Computed values

ordered CdS₀.₁Se₀.₉ (space group Cm)
functional: SevenNet-0 (machine-learned potential)
remark: without LO-TO splitting
ω_max(Γ): 240 cm⁻¹

Co₂Cu (space group I4/mcm)
functional: EAM (force field)
remark: without LO-TO splitting
ω_max(Γ): 392 cm⁻¹

GaAl2 (space group P-3m1), +1.2% biaxial strain in the (0001) plane
functional: DFT (PBEsol)
remark: without LO-TO splitting
ω_max(Γ): 282 cm⁻¹

GeO2 (space group Pa-3), at 6 GPa
functional: CHGNet 0.3.0+D3(BJ) (machine-learned potential)
remark: without LO-TO splitting
ω_max(Γ): 692 cm⁻¹
observed: GeO2 (rutile-type, P42/mnm) at ambient pressure: highest zone-centre phonon 873 cm⁻¹ (300 K, micro-Raman spectroscopy)

CoMnNi₆ (space group Pmm2)
functional: MEAM (force field)
remark: without LO-TO splitting
ω_max(Γ): 296 cm⁻¹

zinc-blende Si₀.₅Ge₀.₅ (space group F4̄3m)
functional: DFT (PBE)
remark: without LO-TO splitting
ω_max(Γ): 400 cm⁻¹
observed: Si0.5Ge0.5 (diamond-type random alloy, Fd-3m): highest zone-centre phonon 490 cm⁻¹ (film, 300 K, Raman scattering)

Al2TeSe, sheet
functional: PET-OMat-S (machine-learned potential)
remark: without LO-TO splitting
ω_max(Γ): 426 cm⁻¹

wurtzite indium antimonide, -1.5% (0001) biaxial strain
functional: DFT (PBEsol)
remark: without LO-TO splitting
ω_max(Γ): 181 cm⁻¹
observed: unstrained InSb (zincblende, F-43m): highest zone-centre phonon 179.6 cm⁻¹ (300 K, polarized micro-Raman)

lead zirconate (PbZrO₃) (space group Pm3̄m), at the lattice parameters of PbTiO₃
functional: LAK
remark: without LO-TO splitting
ω_max(Γ): 752 cm⁻¹

omega-phase titanium
functional: GFN1-xTB (tight binding)
remark: without LO-TO splitting
ω_max(Γ): 279 cm⁻¹

ReO3 (space group P6322), -1.5% biaxial strain in the (0001) plane
functional: MACE-MPA-0 (machine-learned potential)
remark: without LO-TO splitting
ω_max(Γ): 822 cm⁻¹

CdSnSb2 (space group R3m)
functional: DFT (PBE)
remark: without LO-TO splitting
ω_max(Γ): 173 cm⁻¹